Computed values

SnGe3Si2N8 (space group No. 6), +2% (001) biaxial strain
functional: PBEsol
lattice constant a: 8.130 Å
lattice constant b: 3.133 Å
lattice constant c: 8.024 Å
density: 4.753 g/cm³
mean distance to the nearest neighbour: 1.808 Å
shortest distance from N to its first shell of neighbours: 1.706 Å

MnPtSe2 (space group No. 164)
functional: PBE
lattice constant a: 3.930 Å
lattice constant c: 5.606 Å
density: 9.036 g/cm³
mean distance to the nearest neighbour: 2.659 Å

CuCdInO3 (space group No. 156), P = 5 GPa
functional: r²SCAN
lattice constant a: 3.278 Å
lattice constant c: 7.668 Å
density: 7.883 g/cm³
mean distance to the nearest neighbour: 2.187 Å
shortest distance from O to its first shell of neighbours: 2.122 Å
longest distance from O to its first shell of neighbours: 2.464 Å

Al2GaPAs2 (space group No. 71), P = 2 GPa
functional: PBEsol
lattice constant a: 3.578 Å
lattice constant b: 5.152 Å
lattice constant c: 11.23 Å
density: 4.885 g/cm³
mean distance to the nearest neighbour: 2.534 Å

LaTiO2S (space group No. 123)
functional: PBE
lattice constant a: 4.002 Å
lattice constant c: 4.791 Å
density: 5.429 g/cm³
mean distance to the nearest neighbour: 2.246 Å

Li5V6O12 (space group No. 2)
functional: PBE+U
lattice constant a: 5.899 Å
lattice constant b: 6.620 Å
lattice constant c: 6.781 Å

ZrHfGeN (space group No. 160), uniaxial strain ε = +1.5% along [0001]
functional: PBEsol
lattice constant a: 3.223 Å
lattice constant c: 20.48 Å
density: 9.635 g/cm³
mean distance to the nearest neighbour: 2.380 Å
shortest distance from N to its first shell of neighbours: 2.199 Å
longest distance from N to its first shell of neighbours: 2.275 Å

fcc Ag
functional: PBE
lattice constant a: 4.145 Å
density: 10.06 g/cm³
mean distance to the nearest neighbour: 2.931 Å
measured: a = 4.09 Å (fcc, in calcined multiphase oxide composite powder, XRD Rietveld refinement), density = 10.5 g/cm³ (bulk)

Gd2CO5 (space group No. 63)
functional: PBE+U
lattice constant a: 3.864 Å
lattice constant b: 6.991 Å
lattice constant c: 15.42 Å

HfZrS2Se2 (space group No. 8), uniaxial strain ε = +2.25% along [001]
functional: PBE+D3(BJ)
lattice constant a: 13.47 Å
lattice constant b: 3.659 Å
lattice constant c: 6.499 Å
density: 5.840 g/cm³
mean distance to the nearest neighbour: 2.589 Å
shortest distance from Se to its first shell of neighbours: 2.671 Å

Ti5HfCN5 (space group No. 156)
functional: PBEsol
lattice constant a: 3.030 Å
lattice constant c: 14.76 Å
density: 7.072 g/cm³
mean distance to the nearest neighbour: 2.126 Å

NbW3Si8 (space group Cmmm)
functional: PBEsol
lattice constant a: 4.549 Å
lattice constant b: 7.903 Å
lattice constant c: 9.089 Å
density: 8.833 g/cm³
mean distance to the nearest neighbour: 2.616 Å

Hf2ZrSe5Te (space group No. 8), +1.5% (100) biaxial strain
functional: PBE+D3(BJ)
lattice constant a: 13.89 Å
lattice constant b: 3.800 Å
lattice constant c: 9.121 Å
density: 6.998 g/cm³
mean distance to the nearest neighbour: 2.683 Å
shortest distance from Se to its first shell of neighbours: 2.641 Å

DySm2Co2P2 (space group No. 57)
functional: PBE
lattice constant a: 5.592 Å
lattice constant b: 7.536 Å
lattice constant c: 12.33 Å

ZnSnO3 (space group No. 12), uniaxial strain ε = +1.2% along [010]
functional: PBEsol
lattice constant a: 12.77 Å
lattice constant b: 3.273 Å
lattice constant c: 6.053 Å
density: 6.282 g/cm³
mean distance to the nearest neighbour: 1.959 Å
shortest distance from O to its first shell of neighbours: 1.914 Å

In4N2PSb (space group Cm), +2% biaxial strain in the (001) plane
functional: r²SCAN
lattice constant a: 13.84 Å
lattice constant b: 3.893 Å
lattice constant c: 6.797 Å
density: 5.893 g/cm³
mean distance to the nearest neighbour: 2.318 Å
shortest distance from Sb to its first shell of neighbours: 2.723 Å

Au3Ag4In5 (space group No. 8)
functional: r²SCAN
lattice constant a: 9.569 Å
lattice constant b: 5.711 Å
lattice constant c: 9.525 Å
density: 10.85 g/cm³
mean distance to the nearest neighbour: 2.802 Å
β of the conventional cell: 110.2 °

FeCoPtNi (space group No. 47), +0.75% (001) biaxial strain
functional: PBE
lattice constant a: 3.672 Å
lattice constant b: 3.690 Å
lattice constant c: 3.708 Å
density: 12.18 g/cm³
mean distance to the nearest neighbour: 2.603 Å
shortest distance from Ni to its first shell of neighbours: 2.603 Å

Hf2Zr3Ga (space group No. 187)
functional: PBEsol
lattice constant a: 3.155 Å
lattice constant c: 14.77 Å
density: 9.136 g/cm³
mean distance to the nearest neighbour: 3.032 Å

In2GaP3 (space group Imm2), +0.75% uniaxial strain along [100]
functional: LDA
lattice constant a: 4.041 Å
lattice constant b: 12.05 Å
lattice constant c: 5.678 Å
density: 4.710 g/cm³
mean distance to the nearest neighbour: 2.404 Å
shortest distance from P to its first shell of neighbours: 2.337 Å

AlB2N3 (space group No. 8)
functional: PBE+D3(BJ)
lattice constant a: 13.19 Å
lattice constant b: 2.640 Å
lattice constant c: 7.636 Å
density: 2.696 g/cm³
mean distance to the nearest neighbour: 1.551 Å
β of the conventional cell: 122.9 °

In2GaYN4 (space group No. 6), uniaxial strain ε = -1% along [001]
functional: r²SCAN
lattice constant a: 5.546 Å
lattice constant b: 3.530 Å
lattice constant c: 6.136 Å
density: 6.143 g/cm³
mean distance to the nearest neighbour: 2.071 Å
shortest distance from In to its first shell of neighbours: 2.155 Å

Cd3ZnSe2Te2 (space group No. 156), uniaxial strain ε = -1.5% along [0001]
functional: PBE
lattice constant a: 4.468 Å
lattice constant c: 14.42 Å
density: 5.434 g/cm³
mean distance to the nearest neighbour: 2.671 Å
shortest distance from Zn to its first shell of neighbours: 2.469 Å
longest distance from Zn to its first shell of neighbours: 2.655 Å

In2AlAsSb2 (space group No. 44)
functional: r²SCAN
lattice constant a: 4.415 Å
lattice constant b: 13.34 Å
lattice constant c: 6.255 Å
density: 5.184 g/cm³
mean distance to the nearest neighbour: 2.623 Å
shortest distance from Al to its first shell of neighbours: 2.547 Å

Au5Cu3Sn8 (space group No. 12), -0.75% (001) biaxial strain
functional: r²SCAN
lattice constant a: 12.91 Å
lattice constant b: 4.261 Å
lattice constant c: 13.10 Å
density: 10.44 g/cm³
mean distance to the nearest neighbour: 2.689 Å
shortest distance from Cu to its first shell of neighbours: 2.602 Å

Mn2CuAuIn8 (space group No. 89)
functional: PBE
lattice constant a: 6.748 Å
lattice constant c: 5.595 Å
density: 8.402 g/cm³
mean distance to the nearest neighbour: 2.817 Å

dhcp Al (space group P63/mmc), at 1.5 GPa
functional: r²SCAN
lattice constant a: 2.811 Å
lattice constant c: 9.156 Å
density: 2.860 g/cm³
mean distance to the nearest neighbour: 2.806 Å
shortest distance from Al to its first shell of neighbours: 2.806 Å
longest distance from Al to its first shell of neighbours: 2.811 Å
measured: Al (Fm-3m) at ambient pressure: density = 2.7 g/cm³ (cast)

Zr3TiO8 (space group No. 115), P = 7.5 GPa
functional: PBEsol
lattice constant a: 3.498 Å
lattice constant c: 10.13 Å
density: 6.022 g/cm³
mean distance to the nearest neighbour: 2.022 Å
shortest distance from Ti to its first shell of neighbours: 1.977 Å
longest distance from Ti to its first shell of neighbours: 1.977 Å

Er2Ni12As7 (space group No. 174)
functional: PBE
lattice constant a: 9.335 Å
lattice constant c: 3.820 Å
measured: a = 9.351, c = 3.798 Å (diffraction)

Ga4C (space group P-43m), at 6 GPa
functional: r²SCAN
lattice constant a: 4.197 Å
density: 6.533 g/cm³
mean distance to the nearest neighbour: 2.011 Å
shortest distance from Ga to its first shell of neighbours: 2.011 Å
longest distance from Ga to its first shell of neighbours: 2.011 Å
change in volume: -6.761 %

In3Ga2As5 (space group Cm)
functional: PBE
lattice constant a: 14.10 Å
lattice constant b: 4.247 Å
lattice constant c: 10.40 Å
density: 5.257 g/cm³
mean distance to the nearest neighbour: 2.545 Å
β of the conventional cell: 119.5 °

Gd12Fe6Sn (space group No. 204)
functional: PBE+U
lattice constant a: 9.892 Å